At the PET-OMat-S (machine-learned potential) level, BaCu3Ga4 [#123] shows an atomic volume of 19.3 A^3/atom.
At the GGA-PBE level, Co3NiSi4 [#146] shows a ΔHf of -0.57 eV/atom.
At the SevenNet-0+D3(BJ) (machine-learned potential) level, LaAgSeTe [#14] shows an atomic volume of 25.5 A^3/atom.
According to PET-OMAD-S+D3(BJ) (machine-learned potential), WSTe [#160] (sheared by +2.25% between the [0001] and [1-100] axes) has a ΔE vs. the undeformed cell of 1.674 meV per atom and a shearing stress of 1.190 GPa.
According to GGA-PBEsol, TiVC2 [#47] has a lowest zone-centre optic mode frequency (negative when imaginary) of -240.7 1/cm.
At the PBE+D3(BJ) level, Ga4Se3S [P3m1] (P3m1 order with 17% unlike pairs) shows an atomic volume of 23.6 A^3/atom.
At the GGA-PBEsol level, La3Pt2 [#148] shows a ΔHf of -0.90 eV/atom.
At the GGA-PBE level, Ag2CuSn [P3m1] (at 2.5 GPa) shows an electronic density of states near the Fermi level (within about 0.2 eV) of 0.317 states/eV per atom.
According to GGA-PBE, ordered In0.8Al0.2P0.8As0.2 [#44] has an atomic volume of 25.8 A^3/atom.
In the lab, unstrained EuNi2As2 (tetragonal ThCr2Si2 type, I4/mmm) shows a = 4.101, c = 10.047 Å (single crystal, 2 K, single-crystal neutron diffraction). According to GGA-PBE, EuNi2As2 [#139] ((001) in-plane biaxial strain of +1.6%) has a lattice parameter along the a axis of 4.175 Å, a lattice constant c of 9.976 Å, a density ρ of 8.007 g/cm³, an average nearest-neighbor distance of 2.556 Å, a shortest As nearest-neighbour distance of 2.384 Å and a longest As bond length in the first coordination shell of 2.384 Å.
At the GGA-PBE level, Zn3SeTe2 [#36] ((001) in-plane biaxial strain of +4.5%) shows an atomic volume of 29.1 A^3/atom.
At the GGA-PBEsol level, ordered Mg0.5Zn0.5SnO3 [#6] (+0.5% uniaxial deformation along [010]) shows a longest O bond length in the first coordination shell of 2.274 Å and an average strain perpendicular to the loading direction of -0.215 %.